First-principles data

At the GGA-PBEsol level, Sr$_3$CaAu$_4$As$_4$ [C2/m, No. 12] shows a cell volume per atom of 23.5 Å^3/atom.
At the WC level, Au$_3$Ag$_2$ [C2/m, No. 12] (at 8 GPa) shows a cell volume per atom of 16.4 Å^3/atom.
According to r²SCAN, barium aluminum tantalate [Fm-3m, No. 225] has a cell volume per atom of 12.7 Å^3/atom.
At the optB88-vdW level, Ti$_2$TaSi$_3$ [P2/m, No. 10] shows a cell volume per atom of 15.1 Å^3/atom.
According to HSE, La2MgZnN [P4/mmm] (at 3 GPa) has a cell volume per atom of 21.8 Å^3/atom.
According to GGA-PBEsol, Be$_2$Ge$_2$P$_3$Bi [C2, No. 5] has a cell volume per atom of 19.4 Å^3/atom.
At the DFT-LDA level, SnGeO$_3$ [R-3, No. 148] shows a cell volume per atom of 14.2 Å^3/atom.
At the PET-MAD-S 1.6 (machine-learned potential) level, Be$_2$Zn$_4$Se$_4$STe [P1, No. 1] shows a cell volume per atom of 21.2 Å^3/atom.
Measurements on unstrained CsF (Fm-3m) find a volume of 27.11 Å³/atom (diffraction). According to r²SCAN, rock salt cesium fluoride ((001) in-plane biaxial strain of +1.5%) has a cell volume per atom of 27.8 Å^3/atom.
At the GGA-PBEsol level, Zn$_2$In$_3$ [P-3m1, No. 164] shows a cell volume per atom of 22.4 Å^3/atom.
At the PET-MAD-S 1.6 (machine-learned potential) level, Li$_3$PSe$_3$S [Cm, No. 8] shows a cell volume per atom of 22.0 Å^3/atom.
Experimentally, Bi2O3 (P-421c) has a volume of 16.88 Å³/atom (diffraction). At the GGA-PBEsol level, HP-bismuth trioxide shows a cell volume per atom of 15.4 Å^3/atom.
According to MACE-MPA-0 (machine-learned potential), HfTaNbC2 [Imm2] (+1% biaxial strain in the (001) plane) has a cell volume per atom of 13.9 Å^3/atom.
According to r2SCAN+rVV10, SrNiRuGe2 [I-4m2] has a cell volume per atom of 18.3 Å^3/atom.
In experiments on CdTe (F-43m), the volume is 34.01 Å³/atom (diffraction). According to HSE, wurtzite CdTe [P63mc] has a cell volume per atom of 35.4 Å^3/atom.
At the r²SCAN level, Hg$_3$SeTe$_2$ [I-4m2, No. 119] shows a cell volume per atom of 33.5 Å^3/atom.
According to r²SCAN, In$_2$GaAl$_3$P$_6$ [P3m1, No. 156] has a cell volume per atom of 22.2 Å^3/atom.
According to rVV10, LiYCl$_4$ [C2/m, No. 12] has a cell volume per atom of 24.8 Å^3/atom.
According to r²SCAN, SrNiSeO$_6$ [P312, No. 149] (at 6 GPa) has a cell volume per atom of 11.7 Å^3/atom.
At the HSE12 level, FeMn [Pm-3m, No. 221] (remark: doubtful) shows a cell volume per atom of 15.3 Å^3/atom.
According to r2SCAN+rVV10, SrAg$_4$ [I4/mmm, No. 139] has a cell volume per atom of 21.8 Å^3/atom.
At the PET-OMAD-S (machine-learned potential) level, AlLaAgIn [F-43m, No. 216] shows a cell volume per atom of 22.7 Å^3/atom.
In experiments on AgFeS2 (I-42d), the volume is 20.62 Å³/atom (diffraction). According to GGA-PBEsol, AgFeS2 [I-4] has a cell volume per atom of 19.3 Å^3/atom.
At the r2SCAN+rVV10 level, Co3InN [Pm-3m] shows a cell volume per atom of 11.1 Å^3/atom.
At the HSE level, Ac4N2O3 [C2/m] shows a cell volume per atom of 21.6 Å^3/atom.
When AuCu (P4/mmm) is measured, the volume is 14.39 Å³/atom (diffraction). According to PET-OMAD-S (machine-learned potential), AuCu [Pmmn, No. 59] has a cell volume per atom of 14.3 Å^3/atom.
At the SevenNet-l3i5 (machine-learned potential) level, Pt$_4$AuCuSn$_2$ [Amm2, No. 38] shows a cell volume per atom of 17.3 Å^3/atom.
At the r²SCAN level, CaPdAl [P4/nmm] shows a cell volume per atom of 21.4 Å^3/atom.
Experiment gives ScPtSn (P-62c) a volume of 19.13 Å³/atom (diffraction). At the r2SCAN+SOC level, ScPtSn [F-43m] shows a cell volume per atom of 21.5 Å^3/atom.
According to r2SCAN+D3(BJ), ordered In$_{0.75}$Al$_{0.25}$N [R3m, No. 160] has a cell volume per atom of 14.1 Å^3/atom.
According to rSCAN, TiRuCoGa [F-43m, No. 216] (at 2 GPa) has a cell volume per atom of 12.9 Å^3/atom.
At the PET-OMAD-S+D3(BJ) (machine-learned potential) level, Hf$_2$ZrS$_6$ [P-31m, No. 162] shows a cell volume per atom of 20.3 Å^3/atom.